First-principles data

Crystal & Space group & Functional & Atomic volume [Å3/atom] & observed \\
\hline
Al1 Bi1 O6 Te1 & P6322 & HSE06 & 12 & - \\
C5 Sc1 V4 & R-3m & PBEsol & 9 & - \\
Cl1 Hg2 P3 & C2/c & r2SCAN+rVV10 & 22 & - \\
Al1 Li1 & Pm-3m & PBEsol & 15 & - \\
P1 S2 Se1 Sn1 & Pc & r2SCAN+rVV10 & 24 & - \\
Na2 O4 Os1 & Cmmm & r2SCAN & 14 & - \\
B1 Li1 Pd2 & R-3m & r2SCAN & 14 & - \\
cubic VFeSb & - & r2SCAN & 17 & - \\
P4 Rh6 Sc1 & P-6m2 & r2SCAN & 14 & - \\
Ca1 Cd2 Li6 O6 & R-3 & r2SCAN & 10 & - \\
S2 Ti1 & R-3m & vdW-DF3-opt2 & 19 & S2 Ti1 (C2/m): volume = 39.12 Å³/atom (diffraction) \\
Na2TlBO3 & Pmmn & r2SCAN & 14 & - \\
In1 S1 & I4/mmm & r2SCAN & 22 & In1 S1 (Pnnm): volume = 23.29 Å³/atom (diffraction) \\
Pb2BiO2 & C2/m & rev-vdW-DF2 & 25 & - \\
P5 Re1 W4 & P-6m2 & r2SCAN & 14 & - \\
O1 Ti1 & P-62m & r2SCAN & 10 & O1 Ti1 (Fm-3m): volume = 9.89 Å³/atom (diffraction) \\
ScMgPdAl & F-43m & PBEsol & 17 & - \\
beta-Ta2H & C222 & r2SCAN+rVV10 & 13 & - \\
MgNiSi & Pnma & r2SCAN & 14 & - \\
C6 K2 Sb2 Th1 & P-3m1 & r2SCAN & 21 & - \\
Cl1 Hf2 N2 & P-3m1 & r2SCAN+rVV10 & 15 & - \\
RbK2PdF5 & Pnma & r2SCAN+rVV10 & 19 & - \\
As1 Ge2 & R-3m & r2SCAN+rVV10 & 23 & - \\
monoclinic AgO & - & HSE06 & 14 & volume = 13.33 Å³/atom (diffraction) \\